r²SCAN gives rhombohedral potassium silyl (KSiH3) (space group R3m) a total magnetic moment per atom of 0.0 μB per atom.
HSE predicts that rhombohedral AgBiTi2O6 (space group R3) (remark: without LO-TO splitting) has a top zone-centre optical mode of 828 cm^-1.
r2SCAN, fully quasi-harmonic gives orthorhombic SrBiO2I (space group Cmcm) a r2SCAN full-QHA average linear CTE at room temperature of 20.0 ppm/K.
r²SCAN predicts that hexagonal Ti2Ni3Pd3 (space group P6_3/mmc) has a root mean square Fermi velocity of 2.78 10⁵ m/s.
GGA-PBEsol gives cubic ThIn3 (space group Pm-3m) a room-temperature resistivity of 9 μΩ-cm.
r2SCAN+rVV10, for the best-conducting or the mean polarisation gives CsTh2Se6 (space group Immm) a photon energy at which the interband ε_2 reaches 1 for the best-conducting or the mean polarization of 1.54 eV and an energy of the first plasmon for the polarisation of highest conductivity or averaged over polarisations of 11.61 eV.
r2SCAN+rVV10 predicts that cubic LiZrPtTl (space group F-43m) has a ΔE vs. competing phases of 68 meV atom⁻¹.
HSE gives orthorhombic Mn3SeS2 (space group Imm2) a computed band gap of 3.0 eV.
r²SCAN gives tetragonal hafnium silicon telluride (HfSiTe) (space group P4/nmm) a heat of formation of -0.8 eV/atom.
linear response in PBEsol predicts that D022 HfGa3 (space group I4/mmm) has a λ of 0.27.
r2SCAN, from the optical spectrum gives Zr2Al4C5 (space group R-3m) a conduction-electron plasma energy of 2.35 eV.
anisotropic Eliashberg theory in PBEsol predicts that tetragonal tungsten hemiboride (W2B) (space group I4/m) has an anisotropic Eliashberg T_c of 5.6 K. Measurements on W2B (I4/mcm) find a superconducting temperature of 3.2 K.
HSE predicts that Zn2GeSe4 (space group I-4) has a computed band gap of 2.0 eV.
r²SCAN predicts that RaBaN2H2 (space group P21/m) has a cell volume per atom of 19 Å^3/atom.
r2SCAN+rVV10 predicts that cubic PtBe (space group Pm-3m) has a heat of formation of -0.8 eV/atom.
GGA-PBEsol gives cubic LiHo2In (space group Fm-3m) a thermal pressure coefficient at room temperature (PBEsol) of 1.83 MPa/K and a PBEsol magnitude of the thermal pressure coefficient αK_T at room temperature of 1.83 MPa/K.